crystal	space group	functional	remark	formation energy from the elements [eV/atom]	experiment
rhombohedral N$_{2}$SnZn	R$\bar{3}$m	PET-OMAD-S+D3(BJ) (machine-learned potential)	-	0.0	-
monoclinic AgBr$_{3}$ILi$_{3}$	Cm	optB88-vdW	-	-1.6	-
hexagonal CaOSZn	P6$_{3}$mc	r2SCAN	-	-2.1	-
tetragonal CHf$_{2}$N	P4/nmm	r2SCAN	-	-1.6	-
tetragonal Ru$_{3}$Ta	I4/mmm	r²SCAN+SOC	-	-0.1	-
Y4InGaN6	P2/m	PBEsol	-	-1.2	-
tetragonal ordered Sn$_{0.5}$Ge$_{0.4}$Si$_{0.1}$	I$\bar{4}$	optB86b-vdW	-	0.0	-
LaHgPO	P4/nmm	HSE06	-	-1.7	-
tetragonal BaGe$_{2}$SiZn$_{4}$	P4/mmm	HSE06	doubtful: it includes the strain energy of another functional's geometry	-0.2	-
trigonal FRuS	P3m1	LDA	-	-1.1	-
orthorhombic N$_{4}$NbTi$_{2}$Zr	Pmm2	LDA	doubtful: it includes the strain energy of another functional's geometry	-1.9	-
NbWCuAl3	R3m	PET-OMAD-S (machine-learned potential)	-	-0.2	-
In6Al2N5As3	Cm	HSE06	-	-0.1	-
tetragonal GaZr	P4/mmm	PET-OMAD-S (machine-learned potential)	-	-0.6	-
trigonal ordered CdS$_{0.5}$Se$_{0.25}$Te$_{0.25}$	P3m1	BEEF-vdW	-	-0.6	-
orthorhombic Nb$_{2}$Ta$_{4}$V	Cmmm	PET-OMAD-S (machine-learned potential)	-	0.1	-
cubic CdIrNiZr	F$\bar{4}$3m	optB86b-vdW	-	-0.4	-
orthorhombic B$_{3}$InPSb$_{3}$	Pmm2	HSE06	-	0.2	-
trigonal NiO$_{8}$Re$_{2}$	P$\bar{3}$m1	r²SCAN+rVV10	-	-1.7	-
InSbO3	R3m	AM05	-	-1.4	-
Cu2Al2SeS3	C2	PET-MAD-S 1.6 (machine-learned potential)	-	-0.9	-
cubic Ga$_{2}$MnV	F$\bar{4}$3m	MACE-MPA-0 (machine-learned potential)	-	0.0	-
orthorhombic BaSi	Pnma	MS-PBEl	doubtful: it includes the strain energy of another functional's geometry	-0.4	BaSi (Cmcm): formation enthalpy = -100 kJ/mol (give or take 0.03, by Knudsen effusion)
cubic Ca$_{6}$Ge$_{2}$O	Fm$\bar{3}$m	vdW-DF-cx	doubtful: it includes the strain energy of another functional's geometry	-1.2	-
cubic AgCaCoH$_{6}$	F$\bar{4}$3m	PBEsol	-	-0.3	-
HfZrTiS6	Cm	rev-vdW-DF2	doubtful: it includes the strain energy of another functional's geometry	-1.7	-
Cd2MgSTe2	I-4m2	PET-OMAD-S+D3(BJ) (machine-learned potential)	-	-0.5	-
WHf2S2Se4	C2	LDA	doubtful: it includes the strain energy of another functional's geometry	-1.0	-
Si2CGe	Fmm2	r2SCAN	-	0.4	-
Al6PAs3Sb2	P-4m2	LDA	doubtful: it includes the strain energy of another functional's geometry	-0.3	-
Sc2YAl3N6	P3m1	r²SCAN+rVV10	-	-1.7	-
AgNiP	P-6m2	SevenNet-0 (machine-learned potential)	doubtful: it relaxed to a cell whose proportions differ from the given one's by over 8%	-0.1	-